First-principles data

Task: estimate the r²SCAN result for rhombohedral lithium magnesium niobium boride LiMgNb2B6 in R3m, #160 (no spin).
Answer: volume 10 Å³ per atom

Q: What does PBE give for trigonal Ge(TeO3)2 in P-3, #147?
A: The density is 4.16 g/cm³, the energy above competing phases is 144 meV/atom and the cohesive energy is 4.09 eV/atom.

Task: estimate the r²SCAN result for orthorhombic NaHgIn4 intermetallic in Pmmm, #47.
Answer: formation energy -0.1 eV per atom

Q: What does r²SCAN give for monoclinic iron chromium sulfide FeCr5S8 in C2/m, #12?
A: The formation energy is -1.0 eV per atom.

Q: What does r²SCAN give for tetragonal CsNa2 intermetallic in I41/amd, #141?
A: The volume is 67 Å³ per atom.

Q: What does r²SCAN give for LaCo2As2 in I4/mmm?
A: The formation energy is -0.8 eV per atom.

Q: What does r2SCAN+D4 give for rhombohedral ScSbO3 in R-3, #148?
A: The density is 4.41 g/cm³ and the energy above competing phases is 44 meV/atom.

Q: What does r²SCAN give for the (11-20) surface of trigonal MgPd2Al2 intermetallic in P-3m1, #164?
A: The surface energy is 1.2 J/m².

Q: What does r2SCAN+rVV10 give for LiSr2Mg2N3 in P3m1?
A: The volume is 14 Å³ per atom.

Q: What does HSE06 give for OsInGa2 in P21/c?
A: The calculated least direct gap is 1.41 eV.

Q: What does r²SCAN give for orthorhombic GaPO4 in C2221, #20?
A: The bulk modulus is 19 GPa.

Task: estimate the r2SCAN+rVV10 result for tetragonal BeGeAs2 in I-42d, #122.
Answer: density 4.90 g/cm³ and cohesive energy 3.76 eV/atom

Task: estimate the PBEsol+DMFT at 600 K with a fixed double counting result for tetragonal VCrRh6 intermetallic in P4/mmm, #123 (double counting: fixed, kelvin: 600).
Answer: magnetic ions' share of the states at the poorer edge of the gap by DMFT, taken as 0 if there is no gap or a wide band sets it 0.0 %

Task: estimate the a study of an altermagnet's splitting in HSE06 (with r2SCAN+U's k-mesh correction) result for orthorhombic thallium manganese fluoride TlMn2F5 in Imm2, #44 (remark: from a coarse k-mesh).
Answer: mean altermagnetic splitting in HSE06 0.030 eV

Q: What does HSE06 give for monoclinic lithium copper platinum iodide LiCuPtI6 in C2, #5?
A: The calculated least direct gap is 1.08 eV.

Q: What does r²SCAN give for orthorhombic NiSe2?
A: The spin polarisation of a current along its best direction is 0.0 %, the largest altermagnetic splitting is 0.00 eV, the mean altermagnetic splitting is 0.000 eV and the lead of the best altermagnetic order over the best other is -26.9 meV per magnetic atom.

Q: What does r²SCAN give for orthorhombic manganese tantalum nitride MnTa4N5 in Cmcm, #63?
A: The volume is 11 Å³ per atom.

Q: What does r²SCAN give for hexagonal YPt4Ga intermetallic in P-6m2, #187?
A: The calculated band gap is 0.0 eV.

Q: What does PBE give for trigonal hafnium tungsten oxide HfW2O8 in P-3m1, #164?
A: The formation energy is -2.5 eV per atom.

Q: What does r2SCAN+rVV10 give for rhombohedral rubidium yttrium oxide RbYO2 in R-3m, #166?
A: The density is 5.08 g/cm³, the energy above competing phases is -133 meV/atom and the cohesive energy is 5.74 eV/atom.

Q: What does HSE06 give for tetragonal Rb2Eu2OTe2 in I4/mmm, #139?
A: The calculated band gap is 1.8 eV.

Task: estimate the r²SCAN result for Zr6FeSn2 in P-62m (no spin).
Answer: density 7.25 g/cm³, cohesive energy 5.41 eV/atom and states at Fermi level 1.069 per eV per atom

Task: estimate the r²SCAN result for Ca5AlSi2 in I4/mcm.
Answer: formation energy -0.4 eV per atom

Q: What does r²SCAN give for tetragonal lanthanum vanadium oxide La2VO5 in I4mm, #107?
A: The volume is 14 Å³ per atom.

Q: What does r²SCAN give for Na3SbS4 in I-43m?
A: The density is 2.85 g/cm³.

Task: estimate the r²SCAN result for hexagonal manganese nickel arsenide MnNiAs in P-62m, #189.
Answer: volume 14 Å³ per atom

Task: estimate the r2SCAN+rVV10 result for trigonal rubidium lithium copper chloride Rb2LiCuCl6 in P-3m1, #164.
Answer: density 3.12 g/cm³, energy above competing phases -1 meV/atom and cohesive energy 3.17 eV/atom

Task: estimate the diffusion Monte Carlo on cohesion (with LDA's fixed nodes) result for monoclinic (BrF5)(ClF5) in Cm, #8.
Answer: cohesive energy by diffusion Monte Carlo 1.58 eV per atom

Task: estimate the r2SCAN+U result for monoclinic cesium chromium chloride CsCrCl3 in C2/c, #15.
Answer: volume 29 Å³ per atom
Experimentally, CsCrCl3 (P63mc) has a volume of 28.38 Å³/atom (diffraction).

Q: What does PBE give for tetragonal strontium gold aluminum silicide SrAuAl2Si in I4mm, #107?
A: The volume is 21 Å³ per atom.

Task: estimate the r²SCAN result for orthorhombic TiGa4 intermetallic in Cmcm, #63.
Answer: formation energy -0.2 eV per atom

Q: What does r²SCAN give for orthorhombic LaRhPb2 intermetallic in Cmcm, #63?
A: The volume is 25 Å³ per atom.